Calculated properties

Crystal; Space group; System; Theory; Remark; Result; experiment
Rb2SnHg2Te4; C2/m; -; r2SCAN; doubtful; harmonic average of the effective mass of holes over crystal directions 0.721 m₀; -
TiRh7; Fm-3m; +2% biaxial strain in the (001) plane; PET-MAD-S 1.6 (machine-learned potential); without LO-TO splitting; highest-frequency Γ mode without LO–TO splitting 240 cm⁻¹; -
Y2ScInN4; Pmmm; -; LDA; -; harmonic average of the effective mass of holes over crystal directions 0.404 m₀; -
Ti3Mn2Fe; P4/mmm; -; r2SCAN; doubtful; formation energy -0.17 eV/atom; -
Ti3Mo2Pt; P4/mmm; pressure: 6 GPa; EAM (force field); -; atomic volume 15.9 Å3/atom; -
ZnSc2HfO6; R-3; -; PBEsol; -; formation energy -3.04 eV/atom; -
TaW2Nb; C2/m; -; LDA; -; computed bandgap 0.00 eV; -
CoSnSi; F-43m; -; N12; -; "second-order elastic constant C44 36.50 GPa; νH 0.365; longitudinal acoustic velocity (polycrystalline average) 5.240 km/s; polycrystalline shear wave velocity 2.416 km/s; Debye temperature ΘD from the average sound velocity 324.1 K"; -
NaGaS2; P-3m1; -; WC+SOC; -; computed minimum direct band gap 1.929 eV; -
Rb2NaNbO4; I-42m; -; HSE06; doubtful; harmonic average of the effective mass of holes over crystal directions 2.752 m₀; -
w-BN; -; under uniaxial strain of +1.2% in the [1-100] direction; GFN1-xTB (tight binding); -; computed bandgap 9.38 eV; unstrained BN (hexagonal, P63/mmc): band gap 6.0 eV
β-Cu2HgI4; -; under uniaxial strain of -3% in the [001] direction; RS-DDH; -; computed bandgap 2.11 eV; Cu2HgI4 (I-42m): band gap 1.96 eV (film, optical measurement)
SrCdSn; P63mc; -; PBEsol; without LO-TO splitting; highest-frequency Γ mode without LO–TO splitting 150 cm⁻¹; -
WCu2Ni; P4/mmm; -; HSE06; -; atomic volume 12.7 Å3/atom; -
Cu3MoN4; Pmn21; -; r2SCAN; -; softest optical mode frequency at q = 0 (negative if unstable) 87.08 cm⁻¹; -
Y2Se3; R-3m; -; PET-OMat-S+D3(BJ) (machine-learned potential); -; atomic volume 27.6 Å3/atom; -